formula & symmetry & system & expt. & method & atomic volume [Å3/atom] \\
\hline
L12 Pt$_3$Sn & - & -0.5% (111) biaxial strain & unstrained Pt3Sn (Pm-3m): volume = 16.00 Å³/atom (diffraction) & hybrid DFT (HSE06) & 16.1 \\
Sc2InS & C2/m & - & - & MACE-MPA-0 (machine-learned potential) & 21.1 \\
ordered In$_{0.25}$Ga$_{0.25}$Al$_{0.5}$P & P$\bar{4}$2m & - & - & PET-OMat-S+D3(BJ) (machine-learned potential) & 21.4 \\
lithium calcium cobalt hydride LiCaCoH$_6$ & F$\bar{4}$3m & +2% (110) biaxial strain & - & DFT (LDA) & 8.2 \\
TaNb2AsBi2 & Imm2 & - & - & DFT-PBEsol & 20.7 \\
LaHS$_2$ & P2$_1$/m & uniaxial strain ∥ [100]: -3% & - & DFT-PBEsol & 21.3 \\
GaGeSi$_6$ & R3 & - & - & GFN1-xTB (tight binding) & 21.4 \\
Ti-Nb-Sn compound Ti$_2$NbSn & Cmcm & - & - & hybrid DFT (HSE06) & 17.8 \\